GGA-PBE predicts that PbZrO3 (P4mm) (-1.5% biaxial strain in the (001) plane) has a cell parameter a of 4.102 angstrom, a unit cell dimension c of 4.422 angstrom, a mass per unit volume of 7.731 g/cm3, a mean NN distance of 2.135 angstrom, a minimum first-shell distance around O of 1.967 angstrom and a distance from oxygen to the furthest atom in its first coordination sphere of 2.090 angstrom. Experimentally, unstrained PbZrO3 (Pbam) has a density of 8.3 g/cm³.
GGA-PBEsol gives Ti3W3C5 (Cm) a cell parameter a of 5.256 angstrom, a lattice parameter b of 9.089 angstrom, a unit cell dimension c of 5.282 angstrom, a mass per unit volume of 10.54 g/cm3, a mean NN distance of 2.061 angstrom and a β (conventional cell) of 109.4 deg.
GGA-PBEsol gives WGe2 (I4/mmm) (at 4.5 GPa) a cell parameter a of 3.282 angstrom, a unit cell dimension c of 8.135 angstrom, a mass per unit volume of 12.48 g/cm3, a mean NN distance of 2.662 angstrom, a minimum first-shell distance around Ge of 2.657 angstrom and a distance from germanium to the furthest atom in its first coordination sphere of 2.739 angstrom. Experimentally, WGe2 (MoSi2 type, I4/mmm) has a = 3.32, c = 8.192 Å (Ge-rich limit of homogeneity range, quenched from 77 kbar synthesis, X-ray powder diffraction). Experimentally, WGe2 (MoSi2 type, I4/mmm) at ambient pressure has a density of 12.1 g/cm³ (X-ray density, Ge-rich limit of homogeneity range, X-ray powder diffraction).
GGA-PBE predicts that ordered Ba₀.₅Ca₀.₅FCl (R3̄m) has a cell parameter a of 4.186 angstrom, a unit cell dimension c of 29.54 angstrom, a mass per unit volume of 3.182 g/cm3, a mean NN distance of 2.753 angstrom, a minimum first-shell distance around Ca of 2.518 angstrom and a distance from calcium to the furthest atom in its first coordination sphere of 2.518 angstrom.
r²SCAN predicts that RuNi (R-3m) (+1% biaxial strain in the (0001) plane) has a cell parameter a of 2.627 angstrom, a unit cell dimension c of 12.42 angstrom, a mass per unit volume of 10.72 g/cm3, a mean NN distance of 2.566 angstrom, a minimum first-shell distance around Ru of 2.566 angstrom and a distance from ruthenium to the furthest atom in its first coordination sphere of 2.627 angstrom.
GGA-PBE predicts that B2 CuGd (P = 4 GPa) has a cell parameter a of 3.449 angstrom, a mass per unit volume of 8.937 g/cm3, a mean NN distance of 2.987 angstrom and a mean Cu-site bond distance (CN = 8) of 2.987 angstrom. When CuGd (Pm-3m) at ambient pressure is measured, a = 3.502 Å.
GGA-PBEsol gives AlGa₂N₃ (Cm) a cell parameter a of 16.40 angstrom, a lattice parameter b of 3.158 angstrom, a unit cell dimension c of 5.126 angstrom, a mass per unit volume of 5.215 g/cm3, a mean NN distance of 1.915 angstrom and a β (conventional cell) of 90.03 deg.
GGA-PBEsol gives RbNaO (P4/nmm) (at 1.5 GPa) a cell parameter a of 4.423 angstrom, a unit cell dimension c of 6.353 angstrom, a mass per unit volume of 3.325 g/cm3, a mean NN distance of 2.319 angstrom, a minimum first-shell distance around Na of 2.124 angstrom and a distance from sodium to the furthest atom in its first coordination sphere of 2.124 angstrom.
PBE+D3(BJ) predicts that WSSe (Pm) (under biaxial strain of -2.4% in the (001) plane) has a cell parameter a of 5.431 angstrom, a lattice parameter b of 3.138 angstrom, a unit cell dimension c of 12.62 angstrom, a mass per unit volume of 9.102 g/cm3, a mean NN distance of 2.436 angstrom and a minimum first-shell distance around S of 2.389 angstrom.
GGA-PBEsol predicts that W₂Ta (Fmmm) has a cell parameter a of 3.185 angstrom, a lattice parameter b of 4.528 angstrom, a unit cell dimension c of 13.51 angstrom, a mass per unit volume of 18.70 g/cm3 and a mean NN distance of 2.726 angstrom.
GGA-PBEsol gives Li8HfO6 (R-3) (+1.6% biaxial strain in the (0001) plane) a cell parameter a of 5.530 angstrom, a unit cell dimension c of 15.21 angstrom, a mass per unit volume of 4.082 g/cm3, a mean NN distance of 1.945 angstrom, a minimum first-shell distance around O of 1.900 angstrom and a distance from oxygen to the furthest atom in its first coordination sphere of 2.430 angstrom.
GGA-PBEsol gives ordered Hg₀.₅Cd₀.₅S₀.₅Te₀.₅ (R3m) (P = 1 GPa) a cell parameter a of 4.329 angstrom, a unit cell dimension c of 21.33 angstrom, a mass per unit volume of 6.801 g/cm3, a mean NN distance of 2.597 angstrom, a minimum first-shell distance around S of 2.529 angstrom and a distance from sulfur to the furthest atom in its first coordination sphere of 2.581 angstrom.
PBE+D3(BJ) gives ZnGeN₂ (P6̄m2) a cell parameter a of 3.253 angstrom, a unit cell dimension c of 5.652 angstrom, a mass per unit volume of 5.324 g/cm3 and a mean NN distance of 1.878 angstrom.
LDA gives TaBiBa₂O₆ (P4/mmm) (P = 8 GPa) a cell parameter a of 4.173 angstrom, a unit cell dimension c of 8.358 angstrom, a mass per unit volume of 8.678 g/cm3, a mean NN distance of 2.205 angstrom, a minimum first-shell distance around O of 1.906 angstrom and a distance from oxygen to the furthest atom in its first coordination sphere of 2.086 angstrom.
PBE+D3(BJ) predicts that ordered PtS₀.₅Se₁.₅ (P2/m) has a cell parameter a of 6.447 angstrom, a lattice parameter b of 3.720 angstrom, a unit cell dimension c of 9.596 angstrom, a mass per unit volume of 9.512 g/cm3, a mean NN distance of 2.466 angstrom and a β (conventional cell) of 90.26 deg.
r²SCAN gives Na₂CO₃ (C2/m) a cell parameter a of 8.797 angstrom, a lattice parameter b of 5.278 angstrom, a unit cell dimension c of 5.925 angstrom, a mass per unit volume of 2.629 g/cm3, a mean NN distance of 1.661 angstrom and a β (conventional cell) of 103.3 deg. Measurements on it find a = 8.92, b = 5.245, c = 6.05 Å (single crystal, 295 K, single-crystal X-ray diffraction, on the paper's own axes) and a density of 2.54 g/cm³ (298 K).
GGA-PBE predicts that Pb3Sn2S4Se (Cm) has a cell parameter a of 7.336 angstrom, a lattice parameter b of 4.232 angstrom, a unit cell dimension c of 17.49 angstrom, a mass per unit volume of 6.585 g/cm3, a mean NN distance of 2.926 angstrom and a β (conventional cell) of 97.90 deg.
GGA-PBEsol gives ZrHf2NbN4 (Cmmm) a cell parameter a of 6.333 angstrom, a lattice parameter b of 8.966 angstrom, a unit cell dimension c of 3.167 angstrom, a mass per unit volume of 11.03 g/cm3, a mean NN distance of 2.236 angstrom and a minimum first-shell distance around Hf of 2.239 angstrom.
GGA-PBEsol predicts that α-Si₃N₄ (under biaxial strain of -0.75% in the (0001) plane) has a cell parameter a of 7.715 angstrom, a unit cell dimension c of 5.660 angstrom, a mass per unit volume of 3.193 g/cm3, a mean NN distance of 1.727 angstrom, a minimum first-shell distance around N of 1.722 angstrom and a distance from nitrogen to the furthest atom in its first coordination sphere of 1.750 angstrom. Experiment gives unstrained Si3N4 (α, P31c) a = 7.753, c = 5.618 Å (X-ray diffraction) and a density of 3.19 g/cm³ (powder, X-ray density, X-ray diffraction).
GGA-PBE predicts that N-melilite (Y₂Si₃N₄O₃) has a cell parameter a of 7.639 angstrom, a unit cell dimension c of 4.940 angstrom, a mass per unit volume of 4.218 g/cm3 and a mean NN distance of 1.804 angstrom. Measurements on Y2Si3N4O3 (P-421m) find a = 7.599, c = 4.911 Å (time-of-flight neutron powder diffraction).
GGA-PBEsol predicts that Ti4In2CO (P-3m1) has a cell parameter a of 3.091 angstrom, a unit cell dimension c of 13.86 angstrom, a mass per unit volume of 6.500 g/cm3, a mean NN distance of 2.310 angstrom, a minimum first-shell distance around O of 2.100 angstrom and a distance from oxygen to the furthest atom in its first coordination sphere of 2.100 angstrom.
GGA-PBEsol gives GaW₃N (Pm3̄m) a cell parameter a of 4.084 angstrom, a mass per unit volume of 15.49 g/cm3, a mean NN distance of 2.211 angstrom, a minimum first-shell distance around N of 2.042 angstrom and a distance from nitrogen to the furthest atom in its first coordination sphere of 2.042 angstrom.
GGA-PBEsol gives BaSrTi2O6 (Cm) (-0.8% biaxial strain in the (010) plane) a cell parameter a of 5.549 angstrom, a lattice parameter b of 5.608 angstrom, a unit cell dimension c of 7.828 angstrom, a mass per unit volume of 5.681 g/cm3, a mean NN distance of 2.066 angstrom and a minimum first-shell distance around Ba of 2.732 angstrom.
GGA-PBEsol predicts that Cu2ZnSnO4 (P-3m1) has a cell parameter a of 3.247 angstrom, a unit cell dimension c of 11.44 angstrom, a mass per unit volume of 5.963 g/cm3, a mean NN distance of 1.886 angstrom, a minimum first-shell distance around O of 1.761 angstrom and a distance from oxygen to the furthest atom in its first coordination sphere of 1.875 angstrom.
GGA-PBE gives a nanosheet of MoS₂ a cell parameter a of 3.183 angstrom, a mean NN distance of 2.412 angstrom and a height difference Δz between the highest and lowest atoms of 3.126 angstrom.
r2SCAN+D3(BJ) predicts that NbHf₃S₈ (P2/m) (-1.5% strain applied along the [010] axis) has a cell parameter a of 6.187 angstrom, a lattice parameter b of 3.496 angstrom, a unit cell dimension c of 11.75 angstrom, a mass per unit volume of 5.781 g/cm3, a mean NN distance of 2.505 angstrom and a minimum first-shell distance around Hf of 2.511 angstrom.
GGA-PBEsol gives YZnGaO4 (R3m) a cell parameter a of 3.443 angstrom, a unit cell dimension c of 25.03 angstrom, a mass per unit volume of 5.585 g/cm3, a mean NN distance of 1.982 angstrom, a minimum first-shell distance around Zn of 1.960 angstrom and a distance from zinc to the furthest atom in its first coordination sphere of 2.038 angstrom.
GGA-PBE gives NiPtGeSi (Pmn2₁) a cell parameter a of 3.567 angstrom, a lattice parameter b of 5.509 angstrom, a unit cell dimension c of 5.974 angstrom, a mass per unit volume of 10.03 g/cm3, a mean NN distance of 2.394 angstrom and a minimum first-shell distance around Ni of 2.433 angstrom.
GGA-PBE predicts that Zn2Cd2SeTe3 (R3m) (-2.4% biaxial strain in the (0001) plane) has a cell parameter a of 4.344 angstrom, a unit cell dimension c of 44.42 angstrom, a mass per unit volume of 5.608 g/cm3, a mean NN distance of 2.635 angstrom, a minimum first-shell distance around Cd of 2.677 angstrom and a distance from cadmium to the furthest atom in its first coordination sphere of 2.858 angstrom.
GGA-PBE predicts that TiSiO₄ (Cmmm) (+1.6% strain applied along the [100] axis) has a cell parameter a of 6.396 angstrom, a lattice parameter b of 6.369 angstrom, a unit cell dimension c of 2.788 angstrom, a mass per unit volume of 4.092 g/cm3, a mean NN distance of 1.848 angstrom and a minimum first-shell distance around Si of 1.812 angstrom.
GGA-PBEsol predicts that ferroelectric TaLiO₃ has a cell parameter a of 5.144 angstrom, a unit cell dimension c of 13.78 angstrom, a mass per unit volume of 7.442 g/cm3, a mean NN distance of 1.945 angstrom, a minimum first-shell distance around Li of 2.038 angstrom and a distance from lithium to the furthest atom in its first coordination sphere of 2.285 angstrom. Experiment gives it a = 5.154, c = 13.783 Å (single crystal) and a density of 7450 kg/m³ (single crystal, trigonal 3m).
PBE+D3(BJ) gives ordered MoS₁.₅Se₀.₅ (P3m1) (+1% strain applied along the [11̄00] axis) a cell parameter a of 3.201 angstrom, a unit cell dimension c of 12.21 angstrom, a mass per unit volume of 5.657 g/cm3, a mean NN distance of 2.421 angstrom, a minimum first-shell distance around Mo of 2.397 angstrom and a distance from molybdenum to the furthest atom in its first coordination sphere of 2.526 angstrom.